Computed values

According to PET-MAD-S 1.6 (machine-learned potential), Ge4Hf2NbTa (Pmmm) (under biaxial strain of +1.2% in the (001) plane) has an average volume per atom of 17.8 Å³/atom.
According to MACE-MPA-0 (machine-learned potential), Ni2OS (P3m1) has a Voigt–Reuss–Hill shear modulus of 32.17 GPa, an isotropic Young's modulus in the Voigt–Reuss–Hill (VRH) scheme of 82.19 GPa, an elastic stiffness constant C11 of 101.5 GPa, an elastic stiffness constant C12 of 48.76 GPa, an elastic stiffness constant C13 of 20.99 GPa and an elastic stiffness constant C33 of 174.4 GPa.
At the MACE-MPA-0 (machine-learned potential) level, ordered Pd2Ge0.5Si0.5 (P-6) (under biaxial strain of -2.25% in the (0001) plane) shows an E(ε) − E(0) of 7.163 meV per atom and an average in-plane stress (tensile positive) of -3.482 GPa.
According to PBEsol, zinc tin trioxide (R32) has a theoretical smallest direct gap of 1.261 eV. In the lab, ZnSnO3 (R-3) shows an optical gap of 3.7 eV (at an unstated temperature, by optical absorption).
According to PET-OMat-S (machine-learned potential), As5Ga4In2Sb (P3m1) (+2% strain along [11-20], no Poisson relaxation) has an E(ε) − E(0) of 2.745 meV per atom and a uniaxial stress (tension positive) of 1.622 GPa.
According to PBEsol, Sr2HfSnO6 (P4/m) has a ρ of 7.030 g/cm^3, a nearest-neighbor distance averaged over all atoms of 2.167 Å, a length of lattice vector a of 5.695 Å, a cell length c of 4.140 Å and a Sr-site bond length averaged over the 8 nearest neighbours of 2.732 Å.
According to PBEsol, FeO (Fm-3m) (-0.5% biaxial strain in the (001) plane) has a total magnetic moment per atom of 2.00 μ_B/atom.
According to PBEsol, AsNb6P5 (Imm2) (+0.8% uniaxial strain parallel to [010]) has a length of lattice vector a of 3.334 Å, a b of 10.08 Å, a cell length c of 11.31 Å, a ρ of 6.876 g/cm^3, a nearest-neighbor distance averaged over all atoms of 2.519 Å and a d_min(Nb–first shell) of 2.486 Å.
According to PBE, ordered Ge0.5Si0.5O2 (Cmmm) (under biaxial strain of -0.75% in the (001) plane) (remark: without LO-TO splitting) has a top zone-centre optical mode of 868 cm-1.
At the HSE06 level, Au4InSb (F-43m) (at 8 gigapascals) shows a theoretical bandgap energy of 0.00 eV.
At the GLLB-SC level, α-trigermanium tetranitride (biaxially strained by +1% in the (0001) plane, cell otherwise fixed) shows a theoretical smallest direct gap of 3.757 eV.
According to WC, a two-dimensional crystal of ordered MoS1.5Te0.5 has a theoretical smallest direct gap of 1.460 eV.